PBEsol+D3 run on rock-salt BaSe in Fm-3m, (110) surface, 6.9 Å film finished: theoretical bandgap = 0.91 eV [experimental value: bulk BaSe (Fm-3m): band gap 3.58 eV]
r2SCAN+D3(BJ) run on Hg3AsSe3SI in P63mc, sheet, 2 layers finished: theoretical bandgap = 1.54 eV
PBEsol+D3 run on Ge2N2O in Imm2, (110) facet, 5.9 Å slab finished: theoretical bandgap = 1.56 eV
HSE06@PBE run on GaAl2As3 in Imm2, (010) facet, 12.2 Å slab finished: theoretical bandgap = 1.68 eV
r²SCAN run on SnGe2 in P-3m1, (10-11) surface, 10.5 Å film, hydrogen-capped finished: theoretical bandgap = 0.00 eV
HSE06 run on Al2NP in P3m1 finished: theoretical bandgap = 0.30 eV
revPBE run on MgSiO3 (magnesium metasilicate) in C2/m, (001) facet, 5.5 Å slab finished: theoretical bandgap = 2.95 eV [experimental value: bulk MgSiO3 (enstatite, Pbca): band gap 8.8 eV (300 K, normal-incidence specular reflectance)]
r²SCAN run on BiFe4V4As3 in P-43m finished: theoretical bandgap = 0.53 eV
HSE06@PBE run on rhombohedral Bi2Te3 in R-3m, sheet, 2 layers finished: theoretical bandgap = 0.99 eV [experimental value: Bi2Te3 (R-3m): band gap 0.5 eV (film, 1 layer, In situ ARPES)]
PBE+D3(BJ) run on Ge3As4 in P-43m (remark: doubtful: the gap is so narrow that the bands may be crossed or inverted) finished: theoretical bandgap = 0.06 eV
r²SCAN run on Cd2SeTe in P3m1, (11-20) surface, 6.7 Å film finished: theoretical bandgap = 2.09 eV
HSE06 run on TiO2-II in Pbcn, (001) surface, 7.3 Å film finished: theoretical bandgap = 3.64 eV [experimental value: TiO2 (Pbcn): band gap 3.18 eV (powder, nanostructure, valence-loss EELS and UV-VIS diffuse reflectance)]
PBE run on Al3As2Sb in P3m1, (11-20) facet, 8.3 Å slab finished: theoretical bandgap = 0.93 eV
HSE06 run on NiO in P42/mmc finished: theoretical bandgap = 2.30 eV [experimental value: NiO (rocksalt, Fm-3m): band gap 4.2 eV]
HSEsol run on Zn3CdMg2O6 in Cm finished: theoretical bandgap = 2.67 eV
r²SCAN run on NiSi (nickel monosilicide) in Pmmn, (010) facet, 13.1 Å slab finished: theoretical bandgap = 0.00 eV [experimental value: bulk NiSi (Pnma): band gap 0 eV (metallic, no gap)]